First-principles data

## Ta5NbN6 (space group P-62m, No. 189)
r2SCAN meta-GGA results
unit-cell parameter a: 5.211 Å
c-axis lattice parameter: 5.823 Å
theoretical density: 13.12 g/cm3
mean nearest-neighbour (NN) spacing: 2.087 Å
minimum distance between any two atoms: 2.043 Å

## In2AlP3 (space group Imm2, No. 44)
DFT (PBEsol) results
unit-cell parameter a: 4.057 Å
b lattice parameter: 12.16 Å
c-axis lattice parameter: 5.733 Å
theoretical density: 4.104 g/cm3
mean nearest-neighbour (NN) spacing: 2.424 Å
minimum distance between any two atoms: 2.361 Å

## NaMnO2 (space group P-1)
DFT (PBE) results
unit-cell parameter a: 2.859 Å
b lattice parameter: 3.256 Å
c-axis lattice parameter: 5.578 Å

## PdNiSi2 (space group Pmn21, No. 31)
DFT (PBEsol) results
unit-cell parameter a: 3.391 Å
b lattice parameter: 5.363 Å
c-axis lattice parameter: 5.825 Å
theoretical density: 6.936 g/cm3
mean nearest-neighbour (NN) spacing: 2.332 Å
minimum distance between any two atoms: 2.330 Å

## GaVC2 (space group Cm)
DFT (PBEsol) results
unit-cell parameter a: 25.95 Å
b lattice parameter: 3.278 Å
c-axis lattice parameter: 5.571 Å
β (conventional cell): 93.69 °

## Ti2ZrS3Se3 (space group P3m1, No. 156), As replacing Se (AsSe) (site 1 of 3), doped with 16.7% arsenic
rev-vdW-DF2 results
unit-cell parameter a: 3.518 Å
⟨dNN⟩ (dopant site, 3-fold coordination): 2.672 Å
ΔV/V (per-atom volumes): -1.518 %

## Cr2SiO4 (space group Fdd2, No. 43), B replacing Si (BSi), 1 of 4 replaced
DFT (PBE) results
unit-cell parameter a: 5.645 Å
b lattice parameter: 11.03 Å
c-axis lattice parameter: 9.585 Å
⟨dNN⟩ (dopant site, 4-fold coordination): 1.511 Å
ΔV/V (per-atom volumes): -5.622 %

## HfZrSSe3 (space group P3m1)
PBE+D3(BJ) results
unit-cell parameter a: 3.701 Å
c-axis lattice parameter: 11.94 Å

## scheelite-type HfGeO4
DFT (PBEsol) results
unit-cell parameter a: 4.853 Å
c-axis lattice parameter: 10.48 Å
theoretical density: 8.478 g/cm3
mean nearest-neighbour (NN) spacing: 1.838 Å
minimum distance between any two atoms: 1.781 Å
measured: a = 4.849 Å (scheelite, X-ray diffraction)

## Ge5SiN8 (space group R-3m), Al substituting for Ge (4-fold site), 1 in 10
DFT (PBEsol) results
unit-cell parameter a: 5.758 Å
c-axis lattice parameter: 14.16 Å
⟨dNN⟩ (dopant site, 4-fold coordination): 1.897 Å
ΔV/V (per-atom volumes): 0.207 %

## Ge3Si (space group P3m1, No. 156), As replacing Si (AsSi) (site 1 of 2), 1 of 8 replaced
DFT (PBEsol) results
unit-cell parameter a: 3.992 Å
c-axis lattice parameter: 12.95 Å
⟨dNN⟩ (dopant site, 4-fold coordination): 2.515 Å
ΔV/V (per-atom volumes): 0.952 %

## Zn4TeS3 (space group P-43m), Sb substituting for Te, 1 in 4
DFT (PBE) results
unit-cell parameter a: 5.629 Å
⟨dNN⟩ (dopant site, 4-fold coordination): 2.549 Å
ΔV/V (per-atom volumes): -0.029 %

## Cd2ZnS2Se (space group Imm2, No. 44), Br replacing Se (BrSe), 1 of 5 replaced
DFT (PBEsol) results
unit-cell parameter a: 4.098 Å
b lattice parameter: 12.22 Å
c-axis lattice parameter: 5.816 Å
⟨dNN⟩ (dopant site, 4-fold coordination): 2.777 Å
ΔV/V (per-atom volumes): 2.228 %

## Cd4SeTe3 (space group Pm, No. 6), In replacing Cd (InCd) (site 2 of 4), 1 of 16 replaced
r2SCAN meta-GGA results
unit-cell parameter a: 7.466 Å
b lattice parameter: 4.599 Å
c-axis lattice parameter: 7.912 Å
⟨dNN⟩ (dopant site, 4-fold coordination): 2.868 Å
ΔV/V (per-atom volumes): 1.099 %

## ZrS2, two-dimensional structure
DFT (PBEsol) results
unit-cell parameter a: 3.633 Å
separation of the outermost nuclei along the surface normal: 2.900 Å

## K2TaNbO6 (space group P4mm), Ru substituting for Ta, 1 in 4
DFT (PBE) results
unit-cell parameter a: 4.003 Å
c-axis lattice parameter: 8.156 Å
⟨dNN⟩ (dopant site, 6-fold coordination): 1.995 Å
ΔV/V (per-atom volumes): -1.166 %

## SnSi11 (space group P3m1, No. 156)
r2SCAN meta-GGA results
unit-cell parameter a: 3.913 Å
c-axis lattice parameter: 19.19 Å

## LiMg7 (space group P-6m2, No. 187), +0.5% biaxial strain in the (0001) plane
DFT (PBEsol) results
unit-cell parameter a: 6.373 Å
c-axis lattice parameter: 5.052 Å

## ScInN2 (space group C2/m)
DFT (PBE) results
unit-cell parameter a: 10.82 Å
b lattice parameter: 3.270 Å
c-axis lattice parameter: 5.639 Å
theoretical density: 6.332 g/cm3
mean nearest-neighbour (NN) spacing: 2.280 Å
β (conventional cell): 99.25 °

## TaN (space group P63/mmc, No. 194)
r2SCAN meta-GGA results
unit-cell parameter a: 2.952 Å
c-axis lattice parameter: 5.645 Å
measured: a = 3.048, c = 4.918 Å (diffraction)

## ferroelectric LiTaO3 (space group R3c)
DFT (PBEsol) results
unit-cell parameter a: 5.139 Å
c-axis lattice parameter: 13.77 Å
theoretical density: 7.463 g/cm3
mean nearest-neighbour (NN) spacing: 1.944 Å
Ta–neighbour distance averaged over the 6 closest atoms: 1.989 Å
measured: a = 5.153, c = 13.767 Å (powder XRD), density = 7.45 g/cm³ (trigonal, single crystal, 298 K)

## CeFeCoP2 (space group I-4m2, No. 119)
DFT (PBE) results
unit-cell parameter a: 3.721 Å
c-axis lattice parameter: 10.85 Å
theoretical density: 7.008 g/cm3
mean nearest-neighbour (NN) spacing: 2.370 Å
minimum distance between any two atoms: 2.201 Å

## Cd5HgSTe5 (space group P3m1, No. 156), P replacing Te (PTe) (site 5 of 5), 1 of 15 replaced
DFT (PBE) results
unit-cell parameter a: 4.566 Å
c-axis lattice parameter: 22.59 Å
⟨dNN⟩ (dopant site, 4-fold coordination): 2.526 Å
ΔV/V (per-atom volumes): -2.086 %

## In3GaTeSe3 (space group P3m1), Sb substituting for Se (site 1 of 3), 1 in 12
r2SCAN+D3(BJ) results
unit-cell parameter a: 4.065 Å
c-axis lattice parameter: 16.91 Å
⟨dNN⟩ (dopant site, 3-fold coordination): 2.633 Å
ΔV/V (per-atom volumes): 0.887 %